Calculated properties

Compound & Space group & System & experiment & Functional & Remark & Result \\
\hline
MnMgTeO₆ & P312 & at 4 GPa & - & DFT (PBEsol) & not the ground state & lattice constant a 4.942 Å; lattice constant c 4.445 Å; density 5.347 g/cm³; mean distance to the nearest neighbour 1.915 Å; shortest distance from Mg to its first shell of neighbours 2.114 Å; longest distance from Mg to its first shell of neighbours 2.114 Å \\
Ge6TeSe3S2 & P1 & -1% biaxial strain in the (001) plane & - & DFT (PBEsol) & - & lattice constant a 6.710 Å; lattice constant b 6.738 Å; lattice constant c 6.860 Å; density 5.539 g/cm³; mean distance to the nearest neighbour 2.566 Å; shortest distance from Ge to its first shell of neighbours 2.471 Å \\
MnPd & P4/mmm & +3% biaxial strain in the (001) plane & unstrained MnPd (P4/mmm): a = 2.877, c = 3.585 Å (diffraction) & DFT (PBEsol) & not the ground state & lattice constant a 2.997 Å; density 9.275 g/cm³; mean distance to the nearest neighbour 2.660 Å; shortest distance from Pd to its first shell of neighbours 2.660 Å; longest distance from Pd to its first shell of neighbours 2.997 Å; strain normal to the (001) plane -5.405 % \\
AlFe₃V₂ & P4/mmm & - & - & DFT (PBEsol) & - & lattice constant a 2.833 Å; lattice constant c 8.478 Å; density 7.232 g/cm³; mean distance to the nearest neighbour 2.426 Å \\
VTiN₂ & R3̄m & - & - & r2SCAN meta-GGA & - & lattice constant a 2.956 Å; lattice constant c 14.40 Å; density 5.800 g/cm³; mean distance to the nearest neighbour 2.083 Å; shortest distance from Ti to its first shell of neighbours 2.092 Å; longest distance from Ti to its first shell of neighbours 2.092 Å \\
Ti9Cd3CN2 & P-3m1 & - & - & r2SCAN meta-GGA & - & lattice constant a 5.921 Å; lattice constant c 7.243 Å; density 6.103 g/cm³; mean distance to the nearest neighbour 2.263 Å \\
TiSiGe & Fdd2 & uniaxially strained by +1% along [100] & - & r2SCAN meta-GGA & - & lattice constant a 4.960 Å; lattice constant b 8.619 Å; lattice constant c 8.424 Å; density 5.482 g/cm³; mean distance to the nearest neighbour 2.580 Å; shortest distance from Si to its first shell of neighbours 2.580 Å \\
Fe₄MnTi & F4̄3m & - & - & r2SCAN meta-GGA & doubtful & lattice constant a 6.766 Å; density 6.995 g/cm³; mean distance to the nearest neighbour 2.521 Å \\
AgSnTlS3 & Cmcm & - & - & r2SCAN meta-GGA & - & lattice constant a 3.862 Å; lattice constant b 14.13 Å; lattice constant c 10.57 Å; density 6.073 g/cm³; mean distance to the nearest neighbour 2.528 Å; shortest distance from Sn to its first shell of neighbours 2.609 Å \\
TiV2CrC4 & R3m & +1.5% biaxial strain in the (0001) plane & - & r2SCAN meta-GGA & - & lattice constant a 2.989 Å; lattice constant c 28.64 Å; density 5.613 g/cm³; mean distance to the nearest neighbour 2.087 Å; shortest distance from Ti to its first shell of neighbours 2.138 Å; longest distance from Ti to its first shell of neighbours 2.147 Å \\
ordered Rh₅Sn₀.₅Ge₂.₅ & Pm & biaxial ε_∥ = +3%, (001) plane & - & r2SCAN meta-GGA & - & lattice constant a 5.703 Å; lattice constant b 4.114 Å; lattice constant c 10.08 Å; density 10.61 g/cm³; mean distance to the nearest neighbour 2.451 Å; shortest distance from Sn to its first shell of neighbours 2.661 Å \\
In₂B₂As₃Sb & Fmm2 & - & - & r2SCAN meta-GGA & - & lattice constant a 7.638 Å; lattice constant b 7.722 Å; lattice constant c 11.75 Å; density 5.728 g/cm³; mean distance to the nearest neighbour 2.303 Å; shortest distance from B to its first shell of neighbours 2.145 Å \\
Co₃IrZr₂ & R3̄m & - & - & r2SCAN meta-GGA & - & lattice constant a 4.887 Å; lattice constant c 12.39 Å; density 10.72 g/cm³; mean distance to the nearest neighbour 2.596 Å \\
V₂WTaS₈ & P3m1 & - & - & r2SCAN+D3(BJ) & - & lattice constant a 3.212 Å; lattice constant c 24.33 Å; density 5.525 g/cm³; mean distance to the nearest neighbour 2.396 Å \\
Rb3KCu2Sb2 & Pm & - & - & r2SCAN meta-GGA & - & lattice constant a 6.544 Å; lattice constant b 6.520 Å; lattice constant c 6.996 Å; density 3.907 g/cm³; mean distance to the nearest neighbour 3.057 Å; β of the conventional cell 108.5 ° \\
Ga₂B₂P₃Sb & R3m & biaxial ε_∥ = +1.5%, (0001) plane & - & HSE06 hybrid DFT & - & lattice constant a 3.712 Å; lattice constant c 36.05 Å; density 4.352 g/cm³; mean distance to the nearest neighbour 2.127 Å; shortest distance from Ga to its first shell of neighbours 2.310 Å; longest distance from Ga to its first shell of neighbours 2.349 Å \\